Calculations on cubic Os2MnGe [#225] with r2SCAN yield a volume of 14 Å³/atom.
With r2SCAN, we obtain for Pb2VTcO6 [P4/mbm] a volume of 12 Å³/atom.
With r2SCAN, we obtain for tetragonal CsRbAgF6 [#119] a volume of 19 Å³/atom.
Experiment gives NaMnF3 (Pnma) a volume of 12.76 Å³/atom (diffraction). With r2SCAN, we obtain for orthorhombic NaMnF3 (sodium trifluoromanganate) [#74] a volume of 13 Å³/atom.
With r2SCAN+U, we obtain for Na4Co5O9 [C2/m] a volume of 10 Å³/atom.
In the lab, W2B (I4/mcm) shows a volume of 12.26 Å³/atom (diffraction). With PBE, we obtain for tetragonal W2B (tungsten hemiboride) [#140] a volume of 12 Å³/atom.
With r2SCAN, we obtain for CrMnP [P-62m] a volume of 13 Å³/atom.
Calculations on Ni8O9 [Cm] with r2SCAN+U yield a volume of 9 Å³/atom.
With r2SCAN+rVV10, we obtain for tetragonal LiTaO2F2 [#119] a volume of 12 Å³/atom.
With r2SCAN+rVV10, we obtain for trigonal Mg5O4F2 [#164] a volume of 10 Å³/atom.
With r2SCAN, we obtain for Cs2TeO3 [P-3] a volume of 27 Å³/atom.
With r2SCAN, we obtain for tetragonal Sc2FeRu [#139] a volume of 17 Å³/atom.
With PBE0, we obtain for rhombohedral Na2Sr2NCl3 [#166] a volume of 23 Å³/atom.
With PBE, we obtain for cubic LiVFeGe [#216] a volume of 12 Å³/atom.
Calculations on KBaRuO4 [Cmcm] with r2SCAN yield a volume of 15 Å³/atom.
With r2SCAN, we obtain for tetragonal KCo2Se2 [#139] a volume of 21 Å³/atom.